{"compound": "triclinic In2Si2S3O3", "space_group": "P1", "system": "under uniaxial strain of +1% in the [001] direction", "method": "r²SCAN", "energy relative to the unstrained cell [meV/atom]": 0.527, "uniaxial stress, positive in tension [GPa]": 0.972}
{"compound": "rhombohedral MgZn2WO6", "space_group": "R3", "method": "HSE", "remark": "without LO-TO splitting", "highest zone-center phonon frequency [cm-1]": 851}
{"compound": "trigonal SrMgIn2Zn2", "space_group": "P-3m1", "system": "constrained to the SrMgAg2Zn2 lattice", "method": "HSE", "theoretical band gap [eV]": 0.00}
{"compound": "tetragonal SrCa2AuN", "space_group": "P4/mmm", "method": "GGA-PBEsol", "resistivity times mean free path, ρλ (in the basal plane) [10⁻¹⁶ Ω m²]": 23.02, "resistivity times mean free path, ρλ (along c) [10⁻¹⁶ Ω m²]": 23.01, "Poisson's ratio (Hill average)": 0.262, "longitudinal speed of sound in a polycrystal [km/s]": 4.194, "transverse speed of sound in a polycrystal [km/s]": 2.382, "elastic Debye temperature [K]": 276.1}
{"compound": "Sr2Ru4Si3Ge", "space_group": "Amm2", "method": "MACE-MPA-0 (machine-learned potential)", "lowest optical phonon at the zone centre (negative if imaginary) [cm⁻¹]": 98.09}
{"compound": "hexagonal BaPtCu", "space_group": "P-6m2", "system": "constrained to the BaPtZn lattice", "method": "HSEsol+SOC", "density of states within about 0.2 eV of the Fermi level [states/eV per atom]": 0.310, "mean Fermi velocity [10⁵ m/s]": 7.741}
{"compound": "trigonal BaHfV2O8", "space_group": "P-3m1", "method": "HSE", "lattice constant a [Å]": 5.613, "lattice constant c [Å]": 7.316, "density [g/cm³]": 4.539, "mean distance to the nearest neighbour [Å]": 1.810}
{"compound": "trigonal La2Au2SbP", "space_group": "P3m1", "method": "r²SCAN", "volume [Å³/atom]": 25.0}
{"compound": "rhombohedral BiSb", "space_group": "R3m", "method": "optB86b-vdW", "volume [Å³/atom]": 33.4}
{"compound": "orthorhombic Ca2MgPd2", "space_group": "Immm", "system": "+2.4% equibiaxial strain in (001)", "method": "r²SCAN", "lowest optical phonon at the zone centre (negative if imaginary) [cm⁻¹]": 96.44}
{"compound": "triclinic Na2CdZn3AlGaS8", "space_group": "P1", "method": "TM", "hole mass (harmonic mean over directions) [m_e]": 0.649}
{"compound": "Cu2HgSnTe4", "space_group": "I-42m", "method": "optPBE-vdW", "volume [Å³/atom]": 31.8}
{"compound": "trigonal Cd3Sn3S4Se2", "space_group": "P3m1", "system": "constrained to the Pb3Sn3S4Se2 lattice", "method": "GGA-PBEsol", "remark": "doubtful: the cells may differ in a second way, such as a distortion that only some of them made, so their differences needn't come from the stated change; without LO-TO splitting", "highest zone-center phonon frequency [cm-1]": 209}
{"compound": "orthorhombic LaLuO3", "system": "+2% (001) biaxial strain, out-of-plane dimension fixed", "method": "r²SCAN", "static dielectric constant": 36.4, "measured": "unstrained LaLuO3 (perovskite, Pnma): static permittivity 22 (single crystal)"}
{"compound": "γ-GaSe", "system": "under uniaxial strain of -2% in the [1-100] direction", "method": "DFT-LDA", "volume [Å³/atom]": 23.2, "measured": "unstrained GaSe (P63/mmc): volume 24.13 Å³/atom (diffraction)"}
{"compound": "rhombohedral BaPdAgIn", "space_group": "R3m", "method": "HISS+SOC", "theoretical band gap [eV]": 0.00}
{"compound": "monoclinic Y2Se3", "space_group": "C2/m", "system": "-3% equibiaxial strain in (001)", "method": "HSE", "lattice constant a [Å]": 6.883, "lattice constant b [Å]": 11.90, "lattice constant c [Å]": 7.153, "density [g/cm³]": 4.959, "mean distance to the nearest neighbour [Å]": 2.825, "shortest distance from Y to its first shell of neighbours [Å]": 2.821, "measured": "unstrained Y2Se3 (Fddd): density 5.13 g/cm³"}
{"compound": "monoclinic SbTe5", "space_group": "P2/m", "system": "+3% (001) biaxial strain, out-of-plane dimension fixed", "method": "revTPSS", "theoretical band gap [eV]": 0.00}
{"compound": "tetragonal ordered Cd0.6Hg0.4Se", "space_group": "I-4m2", "method": "HSE", "theoretical smallest direct gap [eV]": 0.711}
{"compound": "orthorhombic Mg6ZnAl", "space_group": "Amm2", "method": "r²SCAN+rVV10", "density of states within about 0.2 eV of the Fermi level [states/eV per atom]": 0.343}
{"compound": "In2C3", "space_group": "C2/m", "method": "r²SCAN", "mean distance from the In site to its 6 nearest neighbours [Å]": 2.666}
{"compound": "tetragonal Hf4RhIn", "space_group": "P4/mmm", "method": "DFT-LDA", "volume [Å³/atom]": 19.3}
{"compound": "tetragonal Hf2Zr2CN3", "space_group": "P4/mmm", "system": "constrained to the Hf2Nb2CN3 lattice", "method": "GGA-PBEsol", "resistivity from phonons at 300 K (in the basal plane) [μΩ cm]": 9.859, "resistivity from phonons at 300 K (along c) [μΩ cm]": 10.25, "electron-phonon coupling constant λ": 0.490, "electrons' mean free path at 300 K [nm]": 9.082}
{"compound": "tetragonal Ba3PtO4", "space_group": "I4/mmm", "method": "MACE-MPA-0 (machine-learned potential)", "volume [Å³/atom]": 19.1}